DFT results

Crystal & Symmetry & System & Functional & Remark & Result & lab value \\
\hline
Bi$_3$Ca$_5$O & Fmmm & substitutional As on the Bi site (9-fold site), 1/12 substitution & PBEsol & - & lattice parameter a 11.73 Å; lattice parameter b 11.63 Å; unit cell dimension c 14.39 Å; mean distance between the dopant and its 9 nearest neighbours 3.188 Å; ΔV$_{atom}$/V$_{atom}$ -1.555 % & - \\
TaMoN & P4/nmm & Mg substituting for Mo, 1 in 8 & r²SCAN & - & lattice parameter a 3.078 Å; unit cell dimension c 7.830 Å; average distance from the dopant site to its nearest neighbor 2.193 Å; ΔV$_{atom}$/V$_{atom}$ 0.267 % & - \\
ordered In$_{0.5}$Ga$_{0.5}$BN$_2$ & I$\bar{4}$2m & - & r²SCAN & - & lattice parameter a 4.084 Å; unit cell dimension c 8.823 Å & - \\
Sc3Rh4Ga & R-3m & Pt substituting for Rh (8-fold site), 1 in 16 & r²SCAN & - & lattice parameter a 4.461 Å; unit cell dimension c 21.91 Å; mean distance between the dopant and its 8 nearest neighbours 2.738 Å; ΔV$_{atom}$/V$_{atom}$ 0.483 % & - \\
PtTi$_3$O & I4/mcm & - & r²SCAN & - & lattice parameter a 5.672 Å; unit cell dimension c 8.427 Å & - \\
Heusler MnFe2Al & Fm-3m & - & PBEsol & not the ground state & lattice parameter a 5.600 Å & a = 5.836 Å (experiment) \\
TaYN$_2$ & R$\bar{3}$m & substitutional Lu on the Y site, 1/7 substitution & r²SCAN & - & lattice parameter a 3.229 Å; unit cell dimension c 16.05 Å; mean distance between the dopant and its 6 nearest neighbours 2.353 Å; ΔV$_{atom}$/V$_{atom}$ -0.605 % & - \\
Al$_5$Ni$_2$Nb & C2/m & substitutional Fe on the Ni site, 1/8 substitution & r²SCAN & - & lattice parameter a 5.570 Å; lattice parameter b 5.568 Å; unit cell dimension c 7.634 Å; mean distance between the dopant and its 12 nearest neighbours 2.553 Å; ΔV$_{atom}$/V$_{atom}$ -0.191 % & - \\
Al$_4$CuRh$_3$ & Pmmm & - & r²SCAN & - & lattice parameter a 2.955 Å; lattice parameter b 4.217 Å; unit cell dimension c 8.463 Å & - \\
AlFe$_3$Y$_2$ & P6$_3$/mmc & - & r²SCAN & - & lattice parameter a 5.296 Å; unit cell dimension c 8.756 Å; calculated density 5.814 g/cm^3; average nearest-neighbour interatomic distance 2.757 Å; minimum distance between any two atoms 2.543 Å & - \\
Cu$_4$AgNi & P$\bar{3}$m1 & - & r²SCAN & - & lattice parameter a 2.606 Å; unit cell dimension c 12.60 Å; calculated density 9.429 g/cm^3; average nearest-neighbour interatomic distance 2.513 Å; minimum distance between any two atoms 2.483 Å & - \\
Al$_6$NiCo & R3m & - & PBEsol & - & lattice parameter a 2.766 Å; unit cell dimension c 51.90 Å & - \\
Ni$_6$Fe & R$\bar{3}$ & - & r²SCAN & - & lattice parameter a 6.542 Å; unit cell dimension c 6.064 Å; calculated density 9.043 g/cm^3; average nearest-neighbour interatomic distance 2.453 Å; minimum distance between any two atoms 2.450 Å & - \\
Pd$_3$Hf & Pm$\bar{3}$m & substitutional Zr on the Hf site, 1/8 substitution & r²SCAN & - & lattice parameter a 3.984 Å; mean distance between the dopant and its 12 nearest neighbours 2.822 Å; ΔV$_{atom}$/V$_{atom}$ 0.166 % & - \\
ZnCa$_5$O$_6$ & C2/m & substitutional Bi on the Ca site (site 3 of 3), 1/20 substitution & r²SCAN & - & lattice parameter a 5.813 Å; lattice parameter b 10.14 Å; unit cell dimension c 5.809 Å; mean distance between the dopant and its 6 nearest neighbours 2.417 Å; ΔV$_{atom}$/V$_{atom}$ 3.137 % & - \\
MnCo2Sn & Fm-3m & Bi substituting for Mn, 1 in 8 & PBEsol & - & lattice parameter a 5.967 Å; mean distance between the dopant and its 8 nearest neighbours 2.618 Å; ΔV$_{atom}$/V$_{atom}$ 3.436 % & - \\
PdPt$_2$B & Cmcm & - & r²SCAN & - & lattice parameter a 3.369 Å; lattice parameter b 11.59 Å; unit cell dimension c 5.478 Å; calculated density 15.75 g/cm^3; average nearest-neighbour interatomic distance 2.230 Å; minimum distance between any two atoms 2.220 Å & - \\
ordered AlAs$_{0.75}$Sb$_{0.25}$ & Cm & substitutional Si on the As site (site 3 of 4), 1/12 substitution & r²SCAN & - & lattice parameter a 13.53 Å; lattice parameter b 8.119 Å; unit cell dimension c 9.823 Å; mean distance between the dopant and its 4 nearest neighbours 2.472 Å; ΔV$_{atom}$/V$_{atom}$ 0.051 % & - \\
bixbyite In2O3 & Ia-3 & Ca substituting for In (site 1 of 2), 1 in 16 & r²SCAN & - & lattice parameter a 10.19 Å; mean distance between the dopant and its 6 nearest neighbours 2.323 Å; ΔV$_{atom}$/V$_{atom}$ 0.946 % & - \\
Sn$_2$CuAg$_5$ & Fmm2 & substitutional Au on the Ag site (site 2 of 5), 1/20 substitution & r²SCAN & - & lattice parameter a 9.445 Å; lattice parameter b 11.92 Å; unit cell dimension c 10.29 Å; mean distance between the dopant and its 12 nearest neighbours 2.960 Å; ΔV$_{atom}$/V$_{atom}$ 0.015 % & - \\
Ag$_3$Ca$_3$As$_2$Sb & P$\bar{6}$2m & - & r²SCAN & - & lattice parameter a 7.314 Å; unit cell dimension c 4.361 Å; calculated density 5.881 g/cm^3; average nearest-neighbour interatomic distance 2.878 Å; minimum distance between any two atoms 2.758 Å & - \\
ordered Cd$_{0.5}$Zn$_{0.5}$Te & Cm & substitutional Al on the Zn site (site 3 of 4), 1/12 substitution & r²SCAN & - & lattice parameter a 7.782 Å; lattice parameter b 4.489 Å; unit cell dimension c 29.50 Å; mean distance between the dopant and its 4 nearest neighbours 2.718 Å; ΔV$_{atom}$/V$_{atom}$ 0.770 % & - \\
distrontium cuprate & Immm & substitutional Hf on the Cu site, 1/5 substitution & r²SCAN & - & lattice parameter a 3.519 Å; lattice parameter b 3.967 Å; unit cell dimension c 12.82 Å; mean distance between the dopant and its 4 nearest neighbours 2.022 Å; ΔV$_{atom}$/V$_{atom}$ 3.114 % & - \\
BiIn$_2$NiPd & P3m1 & - & r²SCAN & - & lattice parameter a 4.481 Å; unit cell dimension c 5.921 Å & - \\